At the HSE06 hybrid DFT level, B1 Cr3 O6 [Pnma] shows an E_f of -2.39 eV per atom. At the r2SCAN meta-GGA level, Ba1 Mg2 O3 [Immm] shows an E_f of -2.85 eV per atom. As measured, Al3 Mn1 (phase not stated) has a formation enthalpy of -15.3 kcal/mol (298 K). At the r2SCAN meta-GGA level, Al3 Mn1 [P42/mnm] shows an E_f of -0.13 eV per atom. According to r²SCAN+U, Hf1 O9 V3 [C2] has an E_f of -2.67 eV per atom. At the r²SCAN+rVV10 level, Bi2 S5 Sn2 [P-3m1] shows an E_f of -0.43 eV per atom. According to r2SCAN meta-GGA, C2 Ca1 In2 [P-3m1] has an E_f of 0.42 eV per atom. According to HSE06 hybrid DFT, Al1 Au2 Ga1 S4 [I-4] has an E_f of -0.58 eV per atom. According to r2SCAN meta-GGA, Ca2PH [R-3m] has an E_f of -0.97 eV per atom. At the r2SCAN meta-GGA level, inverse perovskite Nd3SnN shows an E_f of -1.10 eV per atom. According to r2SCAN meta-GGA, In3 La3 Rh2 [P-62m] has an E_f of -0.72 eV per atom. At the r²SCAN+U level, Ga4 O9 V2 [P-3c1] shows an E_f of -2.26 eV per atom. According to r2SCAN meta-GGA, B1 Gd1 [Cmcm] has an E_f of -0.43 eV per atom. When PdSn4 (Ccce) is measured, the formation enthalpy is -135 kJ/mol. According to r2SCAN meta-GGA, PdSn4 [Ccce] has an E_f of -0.15 eV per atom. According to r2SCAN meta-GGA, Ge2 Ni5 [P63cm] has an E_f of -0.24 eV per atom. According to r2SCAN meta-GGA, CuInSiS4 [I-4] has an E_f of -0.70 eV per atom. At the BEEF-vdW level, L21 Cu2HfAl shows an E_f of -0.32 eV per atom.